Simulation summary

## alpha-BiI
HSE06 results
theoretical Eg: 1.17 eV
expt.: band gap = 0.17 eV (roughly, a direct gap, at 80 K, by angle-resolved photoemission, on a single crystal)

## ScZr (#51)
r²SCAN+rVV10 results
theoretical Eg: 0.00 eV